First-principles data

crystal; space group; system; experiment; theory; remark; result
cubic Ca4S3O; Pm-3m, No. 221; -; -; DFT (PBE); doubtful: the cell and its end members may not have kept one structure; mixing enthalpy with respect to Fm-3m CaS and Fm-3m CaO 170.2 meV per atom
hcp rhenium; -; -1.2% equibiaxial strain in (0001); unstrained Re (P63/mmc): volume 14.71 Å³/atom (diffraction); EAM (force field); -; average volume per atom 14.5 Å³ per atom
cubic NaI (sodium iodide); Fm-3m, No. 225; -; shear modulus 8.59 GPa, Young's modulus 22 GPa, C11 29.3 GPa (single crystal), C12 8.8 GPa (295 K), C44 7.42 GPa (NaCl type, single crystal, 298 K); DFT (PBEsol); -; "directionally averaged hole effective mass (harmonic mean) 0.735 m_e; polycrystalline shear modulus in the Voigt-Reuss-Hill approximation 9.12 GPa; Young's modulus (Voigt–Reuss–Hill average) 23.24 GPa; stiffness matrix element C11 36.07 GPa; stiffness matrix element C12 7.60 GPa; stiffness matrix element C44 6.72 GPa"
GeSiC2; P-4m2; +1% uniaxial strain along [001], other dimensions held; -; revPBE+D3(BJ); -; directionally averaged hole effective mass (harmonic mean) 0.424 m_e
trigonal CaSn2Ge2; P-3m1, No. 164; -; -; DFT (r2SCAN); -; density of states within about 0.2 eV of the Fermi energy 0.270 states/eV per atom
cubic boron monoarsenide; -; under 8 GPa; BAs (cubic, F-43m) at ambient pressure: band gap 1.81 eV; PBE0; -; theoretical electronic band gap 2.50 eV
hexagonal TaWCo6; P-6m2, No. 187; -; -; WC; -; average volume per atom 11.4 Å³ per atom
GaAlSb2; C222; -; -; MS2; -; formation enthalpy 0.01 eV/atom
tetragonal SrAg2Si2; I4/mmm, No. 139; -; -; PET-OMAD-S (machine-learned potential); without LO-TO splitting; maximum zone-center phonon frequency (no LO-TO splitting) 410 cm⁻¹
tetragonal RuO2 (ruthenium oxide); P4_2/mnm, No. 136; uniaxial strain ∥ [001]: +0.5%; unstrained RuO2 (P42/mnm): volume 10.45 Å³/atom (diffraction); GFN1-xTB (tight binding); -; average volume per atom 10.6 Å³ per atom
tetragonal IrPtNiAl3; P4mm, No. 99; -; -; DFT (PBEsol); -; room-temperature resistivity 14.0 μΩ·cm
GaAl3N4; I-42m; -1.5% biaxial strain in the (100) plane; -; AM05; doubtful; average electron effective mass 0.38 m_e
trigonal CdBeSeTe; P3m1, No. 156; -; -; PET-OMAD-S (machine-learned potential); -; average volume per atom 24.9 Å³ per atom
β-cuprous iodide; P6_3mc, No. 186; -; CuI (marshite, F-43m): formation enthalpy -67.8 kJ/mol (298 K); PET-OMAD-S (machine-learned potential); -; formation enthalpy -0.25 eV/atom
Li2O; Fm-3m; +2.4% biaxial strain in the (111) plane, other dimensions held; unstrained Li2O (Fm-3m): band gap 8.0 eV (single crystal); HSE06@PBE; -; theoretical electronic band gap 6.53 eV
cubic Ag (elemental silver); Fm-3m, No. 225; -; resistivity 1.6 μΩ cm (300 K); DFT (PBEsol); -; room-temperature resistivity 1.6 μΩ·cm